First-principles data

We ran DFT (r2SCAN) on ZnSb2 (space group Pna21) (remark: without LO-TO splitting) and found that its highest phonon wavenumber at q = 0 (without LO–TO splitting) is 208 1/cm.
When ZrPbO4 (space group I-4m2) (constrained to the ZrSnO4 lattice) is calculated with hybrid DFT (HSE06), the theoretical minimum vertical band gap is 4.047 eV.
When ZnGe4O9 (space group C2) is calculated with BLYP+D3(BJ), the cell volume per atom is 12.0 Å³ per atom.
When NiCu4 (space group I4/m) is calculated with AM05, the formation energy per atom is 0.01 eV atom⁻¹.
We ran MS1 on Sr2CaSbBr2Cl (space group P4/mmm) and found that its cell volume per atom is 36.2 Å³ per atom.
When MnFe2CuN (space group P4/mmm) is calculated with DFT (PBEsol), the transverse sound velocity v_t of the polycrystalline aggregate is 3.243 km/s and the Debye temperature Θ_D from the average sound velocity is 500.3 K.
When stannite-type Cu2HgSiTe4 ([100] axis strained uniaxially by +1.6%) is calculated with PET-OMat-S (machine-learned potential) (remark: without LO-TO splitting), the highest phonon wavenumber at q = 0 (without LO–TO splitting) is 333 1/cm.
When KBa2AsO5 (space group Immm) is calculated with GAM, the relative permittivity ε_r (electronic contribution, averaged over directions) is 3.928 and the polarization-averaged long-wavelength refractive index is 1.982.
We ran mBJ on InGaN2 (space group P-4m2) (+1% isotropic strain within the (100) plane) and found that its theoretical E_gap is 1.27 eV. In the lab, In0.5Ga0.5N (alloy, wurtzite, P63mc) shows a band gap of 1.75 eV (film, 295 K, optical absorption).
When LiCaCO3F (space group P-6m2) is calculated with r2SCANh, the theoretical minimum vertical band gap is 5.387 eV.
When Co3Ge (space group Pm-3m) is calculated with DFT (r2SCAN) (remark: doubtful: the cells may be in different spin or electronic states, so their differences needn't come from the stated change), the lattice parameter a is 3.594 Å, the volumetric mass density is 8.924 g/cm^3, the mean NN distance is 2.541 Å and the mean interatomic distance between germanium and its 12 nearest neighbouring atoms is 2.541 Å.
When alpha-rhombohedral boron (-2.4% isotropic strain within the (0001) plane) is calculated with DFT (r2SCAN), the lattice parameter a is 4.781 Å, the cell length c is 12.55 Å, the volumetric mass density is 2.600 g/cm^3, the mean NN distance is 1.704 Å, the shortest center-to-vertex distance in the B coordination polyhedron is 1.659 Å and the maximum distance from B to its first-shell neighbors is 1.941 Å. As measured, unstrained B (amorphous) has a density of 2.35 g/cm³. As measured, unstrained B (α-rhombohedral, R-3m) has a = 4.91, c = 12.57 Å.
When Mn3Mo (space group Immm) is calculated with DFT (r2SCAN) (remark: doubtful), the net spin moment is 2.05 μ_B/atom.
When Ti2HfRh3 (space group P4/mmm) is calculated with DFT-LDA, the density of states within about 0.2 eV of the Fermi energy is 0.986 states/eV per atom.
When Cd3STe2 (space group Imm2) (-2% isotropic strain within the (001) plane) is calculated with AM05, the strain-induced change in total energy is 3.292 meV atom⁻¹ and the average in-plane normal stress (+ tensile, − compressive) is -0.894 GPa.
When InAl3P3Sb (space group P3m1) (constrained to the InAl3P3As lattice) is calculated with r2SCAN50, the theoretical E_gap is 2.94 eV.